Calculated properties

Calculations on the Sc-Zr-Ru compound ScZrRu₂ (Fm3̄m, No. 225) with DFT (PBEsol) yield a formation energy of -0.63 eV/atom.
Calculations on BeCu₂GeSe₄ (I4̄2m, No. 121) with PET-OMAD-S (machine-learned potential) (remark: without LO-TO splitting) yield a highest zone-center phonon of 501 cm-1.
With SevenNet-0 (machine-learned potential), we obtain for CaB2O4 (Cccm) a volume of 10.1 Å³/atom. In experiments on CaB2O4 (Pccn), the volume is 10.35 Å³/atom (diffraction).
Calculations on NbSi₅C₆ (P3m1, No. 156) with r2SCAN+SOC yield a volume of 11.0 Å³/atom.
Calculations on zirconium monophosphide (R3m, No. 160) with DFT (r2SCAN) yield a volume of 18.7 Å³/atom. When ZrP (Fm-3m) is measured, the volume is 18.30 Å³/atom (diffraction).
With PET-MAD-S 1.6 (machine-learned potential), we obtain for In₄Al₂As₃Sb₃ (P3m1, No. 156) a formation energy of -0.30 eV/atom.
With DFT (PBEsol), we obtain for NaBeAs (P63/mmc) a lowest optical phonon at the zone centre (negative if imaginary) of 66.60 cm⁻¹, a mean lattice thermal conductivity at 300 K of 10.40 W/(m K), a lattice thermal conductivity across the c axis at 300 K of 14.35 W/(m K), a lattice thermal conductivity along the c axis at 300 K of 2.491 W/(m K) and a mean lattice thermal conductivity at 300 K with a single isotope of each element of 10.40 W/(m K).
Calculations on NaLi₃Be₂Te₂S₂ (Cm, No. 8) with DFT (PBEsol) (remark: doubtful: the cell and its end members may not have kept one structure) yield an energy of mixing from NaLi3Be2S4 and NaLi3Be2Te4 in the Cm structure of 20.19 meV/atom.
Calculations on BaHgF₄ (barium mercury fluoride) (P4/mmm, No. 123) with BLYP yield a hole mass (harmonic mean over directions) of 2.165 m_e, an elastic constant C11 of 116.2 GPa, an elastic constant C12 of 67.49 GPa, an elastic constant C13 of 60.89 GPa and an elastic constant C33 of 129.6 GPa.
Calculations on MoSn₂Se₆ (molybdenum tin selenide) (C2/m, No. 12) with DFT (r2SCAN) yield a density of states within about 0.2 eV of the Fermi level of 0.276 states/eV per atom, a spin polarisation near the Fermi level of 64.64 % and a largest spin moment on one atom of 1.684 μB.
Calculations on alpha-calcium difluoride (-2.25% axial strain along [111] at fixed cross-section) with DFT (PBEsol) yield an energy relative to the unstrained cell of 3.657 meV/atom and a uniaxial stress, positive in tension of -3.200 GPa.
With PET-OMat-S (machine-learned potential), we obtain for the Mg-Zr-Ir-Cu compound MgZrIrCu (F4̄3m, No. 216) a longitudinal speed of sound in a polycrystal of 4.472 km/s, a transverse speed of sound in a polycrystal of 2.085 km/s and an elastic Debye temperature of 274.4 K.
With DFT (r2SCAN), we obtain for Nb₂CSb MAX phase a resistivity at 300 K of 38.4 μΩ cm.
Calculations on Pb₃SiGe₄ (R3m, No. 160) with hybrid DFT (HSE06) yield a volume of 28.1 Å³/atom.
With hybrid DFT (HSE06), we obtain for BaHfPb₂O₆ (barium hafnium lead oxide) (P4mm, No. 99) a formation energy of -2.09 eV/atom.
Calculations on the Mg-Ta-Au compound MgTaAu₂ (P4/mmm, No. 123) with DFT-LDA yield a density of states within about 0.2 eV of the Fermi level of 0.590 states/eV per atom and a mean Fermi velocity of 6.377 10⁵ m/s.